Calculations on Ir7Rh (space group Fm-3m, No. 225) with PBEsol yield an atomic volume of 14.0 Å³/atom. With r²SCAN+SOC, we obtain for Cl3Li2Tl (space group Immm, No. 71) an atomic volume of 22.4 Å³/atom. With MACE-MPA-0 (machine-learned potential), we obtain for Heusler Co2MnGa (space group Fm-3m) (+0.8% uniaxial strain along [110]) an atomic volume of 11.9 Å³/atom. Calculations on SbScSe2Te (space group Cm, No. 8) with rVV10 yield an atomic volume of 28.7 Å³/atom. With r2SCAN, we obtain for BaMg5P4 (space group P-3m1, No. 164) (ε_[1-100] = +0.75%, uniaxial) an atomic volume of 22.3 Å³/atom. With LDA, we obtain for Al2GaLuO6 (space group R3m, No. 160) an atomic volume of 10.3 Å³/atom. With HSE06, we obtain for Pb3HfTi2O9 (space group P4mm) an atomic volume of 13.6 Å³/atom. With optB88-vdW, we obtain for ScNbMoGa (space group P4mm) (-0.5% biaxial strain in the (110) plane) an atomic volume of 17.5 Å³/atom. With r2SCAN, we obtain for AsSc2Te (space group R-3m, No. 166) an atomic volume of 22.9 Å³/atom. Calculations on Al2GaN3 (space group Immm, No. 71) with SG4 yield an atomic volume of 8.6 Å³/atom. With r2SCAN, we obtain for CuIn3Sb2Te2 (space group P-4m2, No. 115) (ε_[100] = -2%, uniaxial) an atomic volume of 32.5 Å³/atom. Calculations on Fe (space group Fm-3m) with LDA (remark: doubtful) yield an atomic volume of 9.6 Å³/atom. As measured, Fe (Fm-3m) has a volume of 11.58 Å³/atom (diffraction). Calculations on Ir3Mn (space group P2/m, No. 10) with SevenNet-l3i5 (machine-learned potential) yield an atomic volume of 13.9 Å³/atom. With AM05, we obtain for La2NiZn (space group Amm2, No. 38) (biaxial ε∥ = -1.5%, (001) plane) an atomic volume of 23.2 Å³/atom. Calculations on 2-MnP4 (biaxial ε∥ = +1%, (010) plane) with HSE06 yield an atomic volume of 14.5 Å³/atom. In experiments on unstrained MnP4 (P-1), the volume is 14.61 Å³/atom (diffraction). With vdW-DF2, we obtain for TaF2Cl2 (space group P2/c) (at 4.5 GPa) an atomic volume of 18.0 Å³/atom. With r2SCAN, we obtain for HfTiNS (space group P63mc) an atomic volume of 13.3 Å³/atom. With r2SCAN, we obtain for TiGeO4 (space group I41/a) an atomic volume of 9.5 Å³/atom. With PBEsol, we obtain for CaGeP2 (space group I-42d, No. 122) an atomic volume of 22.3 Å³/atom. Calculations on Ti2Ir3RhSn2 (space group C222) with r2SCAN yield an atomic volume of 15.7 Å³/atom. With PBEsol, we obtain for MgPb3Se2Te2 (space group R3m, No. 160) (biaxial ε∥ = +2%, (10-10) plane) an atomic volume of 29.5 Å³/atom. Calculations on YInO2S (space group P4mm) with vdW-DF3-opt2 yield an atomic volume of 17.7 Å³/atom. With MS0, we obtain for BaN2Zr (space group P4/nmm, No. 129) an atomic volume of 18.2 Å³/atom. Calculations on MoS3TeZr (space group P3m1, No. 156) (P = 4 GPa) with rVV10 yield an atomic volume of 20.5 Å³/atom.